Simulation summary

layered perovskite Sr₂TiO₄, uniaxial ε_[110] = +4.5%, ε⊥ = 0 / DFT (PBEsol) / calculated E_gap: 1.8 eV [experiment: unstrained Sr2TiO4 (I4/mmm): band gap 3.5 eV (powder, UV-Vis against BaSO4)]
Nb₇Co in Im-3m / PBEsol+DMFT / calculated E_gap: 0.0 eV